{"compound": "cubic AlN(110) slab", "space_group": "F-43m, #216", "system": "7.7 Å film", "method": "RPBE", "calculated smallest direct gap [eV]": 2.649, "experiment": "AlN (F-43m): smallest direct gap 5.93 eV (film, spectroscopic ellipsometry)"}
{"compound": "2H-SiC(10-10) slab", "system": "8.0 Å film, hydrogen-capped", "method": "HSE06@PBE", "electron affinity [eV]": 1.59}
{"compound": "orthorhombic Pt3PdSi4", "space_group": "Pmc21, #26", "system": "point defect Ga_Pt (site 1 of 3), 16.7% Ga", "method": "PBEsol", "lattice constant a [Å]": 3.619, "lattice constant b [Å]": 12.03, "lattice constant c [Å]": 5.523, "mean distance from the doped site to its 10 nearest neighbours [Å]": 2.708, "change in volume per atom [%]": 1.427}
{"compound": "monoclinic ordered Ga0.5Al0.5N", "space_group": "Cm, #8", "method": "PBEsol", "calculated widest gap near the Fermi level [eV]": 2.893, "calculated gap between filled and empty levels [eV]": 2.893}